Simulation summary

Calculations on NbO (Pm-3m) (+1% biaxial strain in the (110) plane) with r2SCAN meta-GGA yield a DOS near E<sub>F</sub> (about ±0.2 eV) of 0.341 states/eV per atom, a strain energy of 3.804 meV/atom and an average in-plane normal stress (+ tensile, − compressive) of 4.817 GPa. With PET-OMAD-S (machine-learned potential), we obtain for GaW<sub>2</sub>C (R3m) (+2.4% biaxial strain in the (0001) plane, other dimensions held) (remark: without LO-TO splitting) an ω<sub>max</sub>(Γ) of 656 cm-1. With DFT (PBEsol), we obtain for CrGe<sub>2</sub> (P6<sub>2</sub>22) a G<sub>VRH</sub> of 109.5 GPa, an E<sub>VRH</sub> of 268.1 GPa, an elastic constant C<sub>11</sub> of 292.0 GPa, an elastic constant C<sub>12</sub> of 73.56 GPa and an elastic constant C<sub>13</sub> of 99.29 GPa. With SCAN+rVV10, we obtain for Ba<sub>2</sub>SiF<sub>8</sub> (C2/m) (remark: doubtful) a hole eff. mass (directional harmonic avg.) of 2.634 m₀. Calculations on ordered Ag<sub>2</sub>ZnSiSe<sub>1.5</sub>S<sub>2.5</sub> (P1) (+1.5% uniaxial strain along [100]) with DFT (PBEsol) yield a lowest zone-center optical phonon frequency (negative if imaginary) of 32.50 cm-1, a direction-averaged optical dielectric constant of 7.350 and a long-wavelength index of refraction (isotropic average) of 2.711. With SevenNet-l3i5 (machine-learned potential), we obtain for NiV (P2<sub>1</sub>/m) (-0.8% uniaxial strain along [010]) a V/N of 11.7 A^3/atom. Calculations on CuPtMo<sub>2</sub> (Pmm2) with HSE06 hybrid DFT yield an E<sub>f</sub> of -0.03 eV atom⁻¹. With DFT (PBEsol), we obtain for CoMoZrHf (P4mm) a net magnetization of 0.06 μB per atom. Calculations on MgCaSe<sub>2</sub> (R-3m) with HSE06 hybrid DFT yield a calculated minimum direct band gap of 3.613 eV. With TASK, we obtain for InPdRuCd (F-43m) a DOS near E<sub>F</sub> (about ±0.2 eV) of 0.407 states/eV per atom and a Fermi velocity averaged over the Fermi surface of 5.465 10⁵ m/s. Calculations on ScGaN2 (Amm2) with r2SCAN meta-GGA (remark: without LO-TO splitting) yield an ω<sub>max</sub>(Γ) of 696 cm-1. With DFT-LDA, we obtain for ordered In<sub>0.5</sub>Ga<sub>0.5</sub> (Fd-3m) an E<sub>f</sub> of 0.09 eV atom⁻¹. With r2SCAN meta-GGA, we obtain for ordered In<sub>0.6</sub>Ga<sub>0.4</sub>P<sub>0.4</sub>Sb<sub>0.6</sub> (C2) (+1.6% biaxial strain in the (010) plane) (remark: without LO-TO splitting) an ω<sub>max</sub>(Γ) of 324 cm-1. With HSE06 hybrid DFT, we obtain for ordered Mg<sub>0.5</sub>Zn<sub>0.5</sub>S (Pmn2<sub>1</sub>) a calculated minimum direct band gap of 3.775 eV. Calculations on Mn<sub>5</sub>Ge (Cmmm) with DFT-LDA yield a DOS near E<sub>F</sub> (about ±0.2 eV) of 1.113 states/eV per atom, a spin polarisation of the electronic states near the Fermi level of 11.60 % and a largest atomic spin magnetic moment of 2.441 μ_B. Calculations on AlCsC<sub>2</sub>S<sub>5</sub>O (P1) with HSE06 hybrid DFT yield a largest normal-mode wavenumber at the simulation cell's Brillouin-zone center of 1384 cm-1 and an alloy formation enthalpy from the R-3 parent compounds CsAlC<sub>2</sub>O<sub>6</sub> and CsAlC<sub>2</sub>S<sub>6</sub> of 41.50 meV/atom. Calculations on VGaO<sub>4</sub> (P2/c) with SevenNet-l3i5 (machine-learned potential) (remark: doubtful: the cell is unstable against strain in DFT) yield a K<sub>0</sub> of 185 GPa. Calculations on PtNi3Ge2Si2 (Amm2) with SevenNet-0 (machine-learned potential) yield a lowest zone-center optical phonon frequency (negative if imaginary) of 54.40 cm-1. Calculations on ordered Hf<sub>0.5</sub>Zr<sub>0.25</sub>Ti<sub>0.25</sub>O<sub>2</sub> (Cmm2) with DFT (PBEsol) yield a V/N of 11.9 A^3/atom. Calculations on NiAuCu2Sn8 (I4/mmm) with r2SCAN+rVV10 yield a DOS near E<sub>F</sub> (about ±0.4 eV) of 0.407 states/eV per atom. Experimentally, unstrained MnNaCl3 (R-3) has a volume of 23.36 Å³/atom (diffraction). Calculations on ilmenite-type MnNaCl<sub>3</sub> (-1.5% biaxial strain in the (11-20) plane) with r2SCAN meta-GGA yield a V/N of 22.8 A^3/atom. With OFR2, we obtain for AgRhPdZn (F-43m) a DOS near E<sub>F</sub> (about ±0.2 eV) of 0.921 states/eV per atom and a Fermi velocity averaged over the Fermi surface of 2.554 10⁵ m/s. As measured, unstrained PbS (Fm-3m) has a volume of 26.15 Å³/atom (diffraction). Calculations on galena (PbS) (Fm-3m) (-1% biaxial strain in the (111) plane) with r2SCAN meta-GGA yield a V/N of 26.4 A^3/atom. Calculations on LaBa<sub>3</sub> (I4/mmm) with DFT (PBEsol) yield an electrical resistivity at 300 K of 49.1 uOhm cm. With LAK, we obtain for Cu<sub>2</sub>AgAu (P4/mmm) a calculated band gap of 0.00 eV. Calculations on Zn<sub>2</sub>Sr<sub>2</sub>OSe<sub>2</sub>F<sub>2</sub> (I4/mmm) with HSE06 hybrid DFT yield a calculated minimum direct band gap of 3.443 eV. Calculations on Nb<sub>3</sub>Ti<sub>3</sub>Si<sub>4</sub> (Amm2) with r2SCAN meta-GGA yield an electron-phonon coupling strength λ of 0.242 and an electronic mean free path at T = 300 K of 9.866 nm. With AM05, we obtain for Fr2NaScBr2Cl4 (I4/mmm) a calculated band gap of 3.58 eV. With PET-OMat-S (machine-learned potential), we obtain for RuTi<sub>5</sub> (Cmmm) a G<sub>VRH</sub> of 46.31 GPa, an E<sub>VRH</sub> of 123.7 GPa, a Poisson's ratio (Voigt–Reuss–Hill average) of 0.335, a longitudinal acoustic velocity (polycrystalline average) of 5.696 km/s, a S-wave velocity of the polycrystalline material of 2.836 km/s and a θ<sub>D</sub> from the mean sound velocity of 373.2 K. With r2SCAN meta-GGA, we obtain for ordered ZnAl<sub>0.5</sub>Ga<sub>0.5</sub>PO (Pc) a direction-averaged optical dielectric constant of 6.814 and a long-wavelength index of refraction (isotropic average) of 2.611. In the lab, Cs2SiP2 (Ibam) shows a volume of 32.66 Å³/atom (diffraction). With HSE06 hybrid DFT, we obtain for Cs<sub>2</sub>SiP<sub>2</sub> (Ibam) a V/N of 33.6 A^3/atom. Calculations on ordered Cd<sub>0.2</sub>Zn<sub>0.8</sub>Se<sub>0.8</sub>Te<sub>0.2</sub> (Imm2) with Stillinger-Weber (force field) (remark: without LO-TO splitting) yield an ω<sub>max</sub>(Γ) of 328 cm-1.